Computed values

Calculations on SmCo3B2 (samarium cobalt boride) [P6/mmm, #191] (-1.2% axial strain in the [0001] direction) with PET-OMat-S (machine-learned potential) yield a mean atomic volume of 11.1 Å³ per atom. Experiment gives unstrained SmCo3B2 (P6/mmm) a volume of 11.29 Å³/atom (diffraction).
Calculations on MoVTe4 [P-3m1] (-1% biaxial strain in the (0001) plane) with r2SCAN+rVV10 yield a strain perpendicular to the (0001) plane of 0.551 %.
Calculations on C6Cl2N2S4 [P21/c, #14] (pressurized to 4 GPa) with HSE06+D3(BJ) (remark: doubtful) yield a hole eff. mass (directional harmonic avg.) of 1.577 mₑ.
Calculations on Co2Pt intermetallic [P-3m1, #164] with r2SCAN yield a net magnetic moment μ of 1.34 μB/atom.
With r2SCAN, we obtain for Cu6Sn [R-3m] a theoretical density of 9.144 g/cc, an average distance from each atom to its closest neighbor of 2.458 angstrom, a cell parameter a of 4.159 angstrom, a unit-cell parameter c of 18.18 angstrom and a mean distance d_avg of the 14 nearest atoms from the Sn site of 2.779 angstrom.
With PBEsol+SOC, we obtain for Fe14CoNi intermetallic [I4/mmm, #139] (+2% (001) biaxial strain) a calculated band gap of 0.00 eV.
Calculations on Cs2PbHgCl6 (cesium lead mercury chloride) [P4/mmm, #123] (ordered, space group P4/mmm, 67% unlike pairs) with r2SCAN0 (remark: doubtful: it includes the strain energy of another functional's geometry) yield a relative energy E_rel (reference: Fm-3m ordering) of 20.21 meV atom⁻¹.
Calculations on CdHg3MgSe5 (cadmium mercury magnesium selenide) [Imm2, #44] (pressurized to 3 GPa) with B3LYP yield a reflectivity R(λ = 589 nm) of 24.35 %, an index of refraction at 589 nm of 2.853, an index of refraction at 193 nm of 2.429 and an extinction coefficient k at 193 nm of 1.479.
With r2SCAN, we obtain for Zr3O (zirconium oxide) [P6322, #182] a mean atomic volume of 18.0 Å³ per atom. As measured, Zr3O (R-3c) has a volume of 17.83 Å³/atom (diffraction).
Calculations on Cu2La2Ba2Se3S3 [Pm, #6] (+4.5% (001) biaxial strain) with HSE06 yield a cell parameter a of 9.377 angstrom, a b-axis lattice constant of 4.392 angstrom, a unit-cell parameter c of 8.861 angstrom, a theoretical density of 4.734 g/cc, an average distance from each atom to its closest neighbor of 2.707 angstrom and a min. Cu–1NN distance of 2.311 angstrom.
Calculations on Cs2AgCuBr6 [I4/mmm] with MN12-SX yield a calculated band gap of 0.47 eV.
Calculations on PbMgS2 (lead magnesium sulfide) [P3m1, #156] (pressurized to 8 GPa) with AM05 yield an average electron effective mass of 0.46 mₑ.